Computed values

- Nb-Mo compound Nb$_4$Mo, (110) slab, approximately 10 Å thick, {310} in cubic notation, with tungsten replacing the outermost niobium: HSEsol work function 4.16 eV
- ordered TaWS$_{1.5}$Se$_{2.5}$ (space group Cm, No. 8): rev-vdW-DF2 volume 20.4 Å³/atom
- CrIr5 (space group P4/mmm), (110) surface, 5.7 Å film: DFT-PBEsol (remark: doubtful) surface energy 3.41 J/m2
- orthorhombic barium indium oxide, Ga-for-In substitution (6-fold site), 1-in-8 replacement: r²SCAN+D3(BJ)-ATM calculated widest gap near the Fermi level 1.481 eV, calculated gap between filled and empty levels 1.481 eV; vs experiment: Ba2In2O5 (Ima2): optical gap = 2.94 eV (at an unstated temperature, by diffuse reflectance spectroscopy, on a polycrystal)
- Nb4GeC2Sb (space group P-6m2), Al substituting for Ge, 1 in 4: DFT-PBEsol density of states within about 0.4 eV of the Fermi level 0.474 states/eV per atom
- Ti-Co compound Ti$_5$Co$_3$ (space group P6$_3$/mcm, No. 193): TM density of states within about 0.4 eV of the Fermi level 1.142 states/eV per atom
- Mn-Co-Ni compound Mn$_4$Co$_5$Ni (space group P4/mmm, No. 123): DFT-HSE06 (remark: doubtful: the cell isn't fully relaxed) formation energy -0.11 eV/atom
- trigonal Li3CeBi2 (space group P-3m1), (10-10) facet, 12.1 Å thick layer: SCAN+rVV10 electron affinity 3.78 eV
- Ba-Sr-Ca compound Ba$_4$Sr$_4$Ca$_5$ (space group I4/m, No. 87), (101) slab, t$_{film}$ = 11.0 Å: DFT-PBEsol surface energy 0.48 J/m2
- Sc2SnN (space group P63/mmc), (10-10) surface, 14.1 Å film: r²SCAN+SOC density of states within about 0.2 eV of the Fermi level 0.521 states/eV per atom
- rubidium lithium tin chloride RbLiSnCl$_6$ (space group P312, No. 149): SevenNet-0 (machine-learned potential) (remark: without LO-TO splitting) highest zone-center phonon frequency 294 cm-1
- copper germanium sulphide (space group Imm2, No. 44), Mg-for-Cu substitution, 1-in-10 replacement: DFT-r2SCAN density of states within about 0.4 eV of the Fermi level 0.123 states/eV per atom